At the DFT-r2SCAN level, LiYPtSi (space group F-43m) shows a volume of 16.7 Å³/atom.
According to mBEEF, LuSrBaAsO6 (space group No. 216) has a volume of 13.2 Å³/atom.
According to optPBE-vdW, Sn3TiS5Se3 (space group No. 156) has a volume of 24.6 Å³/atom.
At the vdW-DF3-opt1 level, AlZnBO4 (space group No. 82) (under biaxial strain of -1.6% in the (001) plane) shows a volume of 10.1 Å³/atom.
According to r²SCAN+D3(BJ), BeO (space group P42/mnm) (+3% uniaxial strain along [100]) has a volume of 7.1 Å³/atom. As measured, unstrained BeO (P42/mnm) has a volume of 6.97 Å³/atom (diffraction).
According to DFT-r2SCAN, Ge4SSe2Te (space group No. 123) has a volume of 22.8 Å³/atom.
At the DFT-HSE06 level, ZnFe2Ti3 (space group No. 123) shows a volume of 13.5 Å³/atom.
At the SevenNet-l3i5 (machine-learned potential) level, Al2GaCu2 (space group No. 164) shows a volume of 15.1 Å³/atom.
According to AM05, Sn5ZrN8 (space group No. 166) has a volume of 13.3 Å³/atom.
According to r²SCAN50, NiSr2BaO4 (space group No. 15) has a volume of 16.3 Å³/atom.
At the DFT-PBEsol level, Ta2Al3Sn (space group Fmmm) shows a volume of 21.4 Å³/atom.
At the CHGNet 0.3.0 (machine-learned potential) level, C40 VSi2 (space group P6222) (-1.2% uniaxial strain along [11-20]) shows a volume of 12.7 Å³/atom. As measured, unstrained VSi2 (P6422) has a volume of 12.82 Å³/atom (diffraction).
At the DFT-HSE06 level, ε-InAu3 shows a volume of 18.4 Å³/atom. As measured, it has a volume of 17.98 Å³/atom (diffraction).
According to DFT-HSE06, Co2BaF6 (space group No. 162) (+2.4% uniaxial strain parallel to [11-20]) has a volume of 15.9 Å³/atom.
According to SevenNet-0 (machine-learned potential), HfAg3F7 (space group No. 8) has a volume of 15.8 Å³/atom.
At the PET-OMAD-S (machine-learned potential) level, Tl4As3Bi (space group No. 215) shows a volume of 32.7 Å³/atom.